First-principles data

1. intermetallic TiCoPtCu [Pmmm]: r2SCAN meta-GGA mean Bader charge on titanium atoms 1.51 e, mean Bader charge on cobalt atoms -0.21 e, mean Bader charge on platinum atoms -1.23 e, mean Bader charge on copper atoms -0.07 e
2. intermetallic Hf2Pt3Cu [P4mm]: r2SCAN meta-GGA interband contribution to ε_2 at 3 eV 15, interband contribution to ε_2 at 5 eV 16
3. Hf6ZnC4 (hafnium zinc carbide) [Cmcm]: r2SCAN meta-GGA ⟨V_Bader⟩(Hf) 13.2 Å3, ⟨V_Bader⟩(Zn) 22.6 Å3, ⟨V_Bader⟩(C) 14.3 Å3
4. ScZnGa6 [Cmmm]: r2SCAN meta-GGA Drude plasma frequency 6.28 eV, Fermi velocity v_F (rms) 9.08 ×10⁵ m/s, interconnect figure of merit ρλ 12.2 ×10⁻¹⁶ Ω m², smallest intraband plasma frequency 5.81 eV, largest principal plasma frequency 6.92 eV, electrical resistivity times electron mean free path (ρ·λ) for transport along the best axis 10.0 ×10⁻¹⁶ Ω m²
5. MgMn6Nb4O18 (magnesium manganese niobium oxide) [P3]: r2SCAN+U cell volume per atom 12 Å^3/atom
6. YBiO3 (yttrium bismuth oxide) [C2/c]: r2SCAN meta-GGA calculated smallest direct band-gap energy E_g,dir 3.64 eV, calculated SOC-corrected band gap 3.31 eV [measured: YBiO3 (defective fluorite-type cubic, Fm-3m): smallest direct gap = 3.6 eV (film, spectroscopic ellipsometry and optical transmission)]
7. intermetallic Mn4Al11 [P-1]: r2SCAN meta-GGA cell volume per atom 14 Å^3/atom [measured: volume = 14.45 Å³/atom (diffraction)]
8. La4Bi2Sb [I-42d]: r2SCAN+rVV10 closest La–Sb contact distance 3.22 angstrom, closest La–Bi contact distance 3.28 angstrom